We ran PBE+D3(BJ) on the neutral point defect V$_{Te}$ (site 1 of 4) in BiSb$_{3}$Se$_{2}$Te$_{4}$ in #1 (supercell size: 30 atoms) and found that its computed largest energy gap near the Fermi level is 0.207 eV and its computed HOMO-LUMO gap is 0.207 eV. When the point defect Cl$_{Se}$ (next to 3 Hf) in HfSnSe$_{4}$ in #164 (1/16 substitution) is calculated with DFT-HSE06, the computed largest energy gap near the Fermi level is 0.939 eV and the computed HOMO-LUMO gap is 0.000 eV. We ran r2SCAN+D3(BJ) on the point defect B$_{Si}$ in Mg$_{2}$SnSiO$_{6}$ in #146 (1/4 substitution) and found that its computed largest energy gap near the Fermi level is 3.835 eV and its computed HOMO-LUMO gap is 0.000 eV. When the neutral point defect V$_{Al}$ in ScInAlN$_{3}$ in #156 (supercell size: 24 atoms) is calculated with DFT-PBE (remark: doubtful: the moment doesn't fit the electron count, so bands are partly filled on this k-mesh), the computed largest energy gap near the Fermi level is 1.467 eV and the computed HOMO-LUMO gap is 0.000 eV. We ran PBEsol0 on the point defect K$_{Ba}$ in cubic BaSnO$_{3}$ in #221 (25% K doping) (remark: doubtful) and found that its computed largest energy gap near the Fermi level is 1.973 eV, its total magnetization of the cell is 0.250 μB and its largest local spin magnetic moment μ$_{spin}$ is 0.021 μB. Experimentally, undoped BaSnO3 (perovskite, Pm-3m) has a band gap of 3.1 eV. When the neutral point defect V$_{S}$ in 2H-ZnS (supercell size: 36 atoms) is calculated with DFT-r2SCAN, the computed largest energy gap near the Fermi level is 2.476 eV and the computed HOMO-LUMO gap is 2.476 eV. As measured, undoped ZnS (2H, P63mc) has a band gap of 3.91 eV (2 K, gap at Gamma). We ran DFT-HSE06 on the point defect Sc$_{Ti}$ (site 1 of 2) in Ti$_{2}$Si$_{3}$C$_{5}$ in #156 (1/6 substitution) (remark: doubtful: the moment doesn't fit the electron count, so bands are partly filled on this k-mesh) and found that its computed largest energy gap near the Fermi level is 0.942 eV, its computed HOMO-LUMO gap is 0.000 eV, its total magnetization of the cell is 0.778 μB and its largest local spin magnetic moment μ$_{spin}$ is 0.128 μB. We ran DFT-r2SCAN on the neutral point defect V$_{Ca}$ in titanite (CaTiSiO$_{5}$) in #15 (supercell size: 32 atoms) and found that its computed largest energy gap near the Fermi level is 2.778 eV and its computed HOMO-LUMO gap is 0.653 eV. When a neutral Se-on-W antisite in 2H-WSe2 in P63/mmc (under +1% of biaxial strain in the (0001) plane, 24-atom cell) is calculated with HSEsol, the computed largest energy gap near the Fermi level is 0.437 eV and the computed HOMO-LUMO gap is 0.000 eV. Experimentally, undoped WSe2 (layered bulk crystal, P63/mmc) has a band gap of 1.32 eV (scanning tunnelling spectroscopy). When alpha-cadmium sulfate is calculated with DFT-HSE06, the computed largest energy gap near the Fermi level is 5.309 eV and the computed HOMO-LUMO gap is 5.309 eV. When WMoSeTe$_{3}$ in #156 is calculated with HSE06@PBE, the computed largest energy gap near the Fermi level is 1.101 eV and the computed HOMO-LUMO gap is 1.101 eV. We ran DFT-PBEsol on vanadium on the Ti site in Mg$_{3}$Ti$_{2}$O$_{7}$ in #36 (12.5% V doping) and found that its computed largest energy gap near the Fermi level is 1.931 eV and its computed HOMO-LUMO gap is 0.118 eV. When Bi substituting for Se (next to 4 Zn) in CdZn2Se3 in P3m1 (1 in 12) is calculated with PBE0, the computed largest energy gap near the Fermi level is 0.812 eV and the computed HOMO-LUMO gap is 0.000 eV. We ran PBE0@PBE on the neutral point defect O$_{i}$ in CsRbGeF$_{6}$ in #216 (supercell size: 36 atoms) and found that its computed largest energy gap near the Fermi level is 7.096 eV and its computed HOMO-LUMO gap is 7.096 eV. We ran DFT-PBEsol on the neutral point defect Al$_{In}$ (site 1 of 2) in In$_{2}$GaAlN$_{4}$ in #82 (supercell size: 32 atoms) and found that its computed largest energy gap near the Fermi level is 1.069 eV and its computed HOMO-LUMO gap is 1.069 eV. We ran PBE0 on the point defect Y$_{Hf}$ in Hf$_{3}$GeO$_{8}$ in #215 (1/6 substitution) (remark: doubtful) and found that its computed largest energy gap near the Fermi level is 6.110 eV, its total magnetization of the cell is 0.234 μB and its largest local spin magnetic moment μ$_{spin}$ is 0.031 μB.